First-principles data

## Ga2SeS [R3m], 2D slab, N = 3 layers
DFT-PBE results
remark: doubtful
electron effective mass m*: 0.18 m_e

## ZB gallium(III) arsenide(110) slab, 16.3 Å thick
PBE0@PBE results
ionization energy: 5.61 eV
experiment: ionisation energy = 5.5 eV (zinc blende, single crystal, (110) face, cleaved in UHV)

## MgZnO2 [P4/mmm], (110) surface, 4.3 Å film
DFT-PBE results
electron affinity: 3.48 eV

## laitakarite (Bi4Se3), substitutional lead impurity at the bismuth site (next to 6 Se), x_Pb = 6.25%
rev-vdW-DF2 results
computed highest occupied to lowest unoccupied eigenvalue gap: 0.000 eV

## CdSiCS [P3m1], (11-20) surface, 10.0 Å film
AM05 results
electron affinity: 3.73 eV

## spinel cadmium thioaluminate
r2SCAN+rVV10 results
K0: 91 GPa
experiment: CdAl2S4 (defect chalcopyrite, I-4): bulk modulus = 44.6 GPa (second-order Birch-Murnaghan fit, high-pressure X-ray diffraction)

## Cd4SO3 [P-43m]
DFT-PBEsol results
enthalpy of formation: -0.87 eV atom⁻¹

## HfSiC2 [P3m1]
DFT (LDA) results
enthalpy of formation: -0.05 eV atom⁻¹

## CuPd2Li [Fm-3m]
PET-MAD-S 1.6 (machine-learned potential) results
volume per atom: 13.1 Å^3/atom

## NiCoFe(100) slab [I4mm], 5.0 Å thick
DFT-PBE results
net magnetic moment μ: 1.75 Bohr magnetons per atom

## wurtzite magnesium telluride, substitutional gallium impurity at the magnesium site, 1-in-18 replacement
DFT-PBE results
remark: doubtful
total spin magnetic moment of the cell: 0.499 μB
maximum site-projected spin moment: 0.112 μB

## SnHfSr2O6 [C2/m], substitutional fluorine impurity at the oxygen site (3-fold site), x_F = 4.17%
HSE06+D3(BJ) results
computed largest energy gap near the Fermi level: 3.822 eV
computed highest occupied to lowest unoccupied eigenvalue gap: 0.000 eV

## C14 Laves phase Fe2Ti
MACE-MPA-0 (machine-learned potential) results
volume per atom: 12.9 Å^3/atom
experiment: volume = 12.89 Å³/atom (diffraction)

## SnSiO4 [Pc], (010) surface, 16.0 Å film
HSE06@PBE results
computed Eg (direct): 4.632 eV

## AlGa3Sb4 [P3m1], substitutional tin impurity at the antimony site (site 2 of 4), x_Sn = 25%
DFT-r2SCAN results
lattice constant a: 4.303 Å
lattice constant c: 14.50 Å
avg. dopant–NN distance (4 neighbors): 2.671 Å
relative change in volume per atom: 0.092 %

## niobium(V) oxide(010) slab [Pmmn], 19.3 Å thick
PW91 results
remark: doubtful: it includes the strain energy of another functional's geometry
E_surf: 0.63 J m⁻²

## MgGeN2 [P3m1]
PET-OMat-S (machine-learned potential) results
enthalpy of formation: -0.43 eV atom⁻¹

## germanium monosulfide [R3m], substitutional antimony impurity at the sulfur site, 25% Sb doping, -3% biaxial strain in the (0001) plane
DFT-PBE results
remark: doubtful
lattice constant c: 11.86 Å

## Li4Mg [C2/m], (100) surface, 6.8 Å film
DFT-PBEsol results
average distance from each atom to its closest neighbor: 2.883 Å
slab thickness between the outermost nuclei: 5.376 Å
separation of the closest pair of atoms: 2.851 Å

## Pd3Li [Pm-3m], Pb substituting for Li, 1 in 8
DFT-PBE results
lattice constant a: 3.920 Å
avg. dopant–NN distance (12 neighbors): 2.838 Å
relative change in volume per atom: 2.662 %

## SnBiSbTe4, neutral Te-on-Bi antisite in a sheet, 28-atom cell
DFT-PBE results
thickness t measured between outermost atomic centres: 11.32 Å
mean radial shift ⟨Δr⟩ of the defect's first neighbours (negative if inward): 0.089 Å
maximum change in position of a host atom: 0.281 Å

## CdY2S4 [I4_1/amd], substitutional indium impurity at the cadmium site, 1-in-4 replacement
DFT-PBEsol results
computed largest energy gap near the Fermi level: 0.719 eV
computed highest occupied to lowest unoccupied eigenvalue gap: 0.000 eV

## Ag5Li3 [P3m1]
DFT-PBE results
electronic density of states near the Fermi level (within about 0.4 eV): 0.322 states/eV per atom

## bismuth antimonide(11-20) slab [R3m], 6.7 Å thick
DFT-PBE results
remark: doubtful: it includes the strain energy of another functional's geometry
E_surf: 0.42 J m⁻²

## SnGeO4(110) slab [I4_1md], 7.0 Å thick
DFT-PBE results
average distance from each atom to its closest neighbor: 1.908 Å
slab thickness between the outermost nuclei: 6.726 Å
separation of the closest pair of atoms: 1.823 Å

## Mg5AlIn [C2/m]
DFT-r2SCAN results
remark: doubtful: it includes the strain energy of another functional's geometry
enthalpy of formation: -0.05 eV atom⁻¹

## Ge3SiO8 [P2/m]
GW (G₀W₀@PBE) results
computed electronic band gap: 4.33 eV

## Mg2Zn3S3Se2 [R3m], (11-20) surface, 5.9 Å film
PW91 results
remark: doubtful: it includes the strain energy of another functional's geometry
E_surf: 0.50 J m⁻²

## SiGe [P6_3mc], neutral lithium at an interstitial site, 32-atom cell, Si-rich growth conditions
RPBE results
remark: doubtful: it includes the strain energy of another functional's geometry
defect formation enthalpy ΔHf: 0.55 eV

## CuAu-I-type Ga2SbAs
DFT (LDA) results
volume per atom: 24.9 Å^3/atom

## LiNaH4O2Cl2 [Cmcm]
DFT-PBE results
remark: doubtful: the cell and its end members may not have kept one structure
ΔH_mix relative to LiH2OCl (Cmcm) and NaH2OCl (Cmcm): 4.324 meV atom⁻¹

## MoSnSrO6(11-20) slab [P312], 5.3 Å thick
DFT-PBE results
remark: doubtful: it includes the strain energy of another functional's geometry
E_surf: 0.68 J m⁻²